Simulation summary

| Crystal | Symmetry | Case | Theory | Remark | Result | lab value |
|---|---|---|---|---|---|---|
| LaAuO2 | R-3m | - | r2SCAN meta-GGA | - | cell volume per atom 19 Å^3/atom | - |
| hexagonal PtBaSb | #194 | - | r2SCAN meta-GGA | - | calculated band-gap energy 0.0 eV | PtBaSb (P-6m2): band gap 0 eV (a metal, no gap) |
| monoclinic VP2O7 | #4 | - | PBE+U | - | ΔHf -2.5 eV/atom | - |
| orthorhombic N2H8B4O7 | #43 | - | r²SCAN+rVV10 | - | ΔHf -1.6 eV/atom | - |
| monoclinic NiFe5As6 | #8 | - | r2SCAN meta-GGA | - | total magnetic moment per atom 0.2 μB per atom | - |
| monoclinic Ca3Si2P4 | #14 | - | r2SCAN meta-GGA | - | elastic shear modulus 45 GPa; Young's modulus (Y) 109 GPa | - |
| hexagonal TaLi2B4 | #191 | - | r2SCAN meta-GGA | - | ΔHf -0.5 eV/atom | - |
| cubic LuAgRb2Cl6 | #225 | - | HSE06 hybrid DFT | - | total magnetic moment per atom 0.0 μB per atom | - |
| trigonal Mo2AlRbO8 | #164 | - | DFT (PBEsol) | - | ΔHf -2.3 eV/atom | - |
| tetragonal NpK3F8 | #139 | - | r2SCAN meta-GGA | the magnetic order is undecided | largest local moment 1.79 Bohr magnetons; magnetization 0.11 T; lowest energy among non-FM spin configurations, referenced to FM 0.0 meV per magnetic atom | - |
| monoclinic InTl2KF6 | #14 | - | r2SCAN meta-GGA | - | total magnetic moment per atom 0.0 μB per atom | - |
| monoclinic Fe2NaO4 | #8 | - | r2SCAN meta-GGA | - | cell volume per atom 11 Å^3/atom | - |
| monoclinic CuSrTeO4 | #9 | - | r²SCAN+rVV10 | - | largest local moment 0.59 Bohr magnetons; magnetization 0.00 T; lowest energy among non-FM spin configurations, referenced to FM -24.7 meV per magnetic atom | - |
| Tm2Pt2In | P4/mbm | - | DFT (PBE) | 4f levels left out | calculated band-gap energy 0.0 eV | - |
| monoclinic InCs2SbI6 | #12 | - | r2SCAN meta-GGA | - | ΔHf -1.0 eV/atom | - |
| monoclinic Hg3Tl2Te4 | #15 | - | r2SCAN meta-GGA | - | ΔHf -0.3 eV/atom | - |
| monoclinic CrCo2Te4 | #12 | - | r2SCAN meta-GGA | - | cell volume per atom 22 Å^3/atom | - |
| trigonal PoTe2 | #164 | - | vdW-DF-cx | - | layer exfoliation energy 27.0 meV/Å^2 | - |
| rhombohedral Hg3Mg14Ce2 | #166 | - | DFT (PBE) | - | cell volume per atom 23 Å^3/atom | - |
| Ni3ZnB2 | C2/m | - | r2SCAN meta-GGA | - | total magnetic moment per atom 0.0 μB per atom | - |
| monoclinic ZrLi2Br4Cl2 | #15 | - | diffusion Monte Carlo on cohesion (with LDA's fixed nodes) | - | atomisation energy per atom calculated with diffusion QMC 3.75 eV/atom | - |
| cubic TaRbO3 | - | - | r2SCAN meta-GGA | - | calculated minimum direct band gap 2.98 eV | - |
| hexagonal Hf3B5C | #189 | - | r2SCAN meta-GGA | - | total magnetic moment per atom 0.0 μB per atom | - |
| monoclinic ReNbO4Cl4 | #8 | - | r²SCAN+rVV10 | - | total magnetic moment per atom 0.0 μB per atom | - |
| antifluorite PbMg2 | - | - | r²SCAN+rVV10 | - | total magnetic moment per atom 0.0 μB per atom | - |
| Nd2Si2O7 | C2/m | - | r2SCAN meta-GGA | - | ΔHf -3.4 eV/atom | - |
| K2Cu(SO4)Cl2 | Pnma | - | r2SCAN meta-GGA | - | theoretical density 2.66 g/cc; E_hull (compound itself excluded from the hull) -21 meV atom⁻¹; cohesive energy per atom 3.93 eV/atom | density 2.67 g/cm³ (chlorothionite, single crystal) |
| SiPN3 | Cc | - | DFT (PBE) | - | B0 138 GPa | - |
| cubic CoRbBr3 | #221 | - | r²SCAN+U | - | ΔHf -1.2 eV/atom | - |
| trigonal MnBr2 | #164 | - | r²SCAN+rVV10 | - | cell volume per atom 26 Å^3/atom | - |
| corundum-type Ti2O3 | #167 | double counting: fixed, kelvin: 600 | PBEsol+DMFT at 600 K with a fixed double counting, paramagnetic | - | DMFT gap in the paramagnetic phase 0.0 eV; correlation-induced mass enhancement calculated with DMFT 1.4; DMFT-calculated electronic heat capacity coefficient per f.u. 6.7 mJ/(mol K²); largest long-time local moment (z component, paramagnetic DMFT) 0.2 Bohr magnetons; maximum DMFT instantaneous local moment √⟨m_z²⟩ 1.35 Bohr magnetons | Ti2O3 (corundum, R-3c): band gap 0.1 eV (approximate, low-temperature insulating phase) |
| hexagonal FeCrAs | #189 | - | DFT (PBE) | - | cell volume per atom 13 Å^3/atom | - |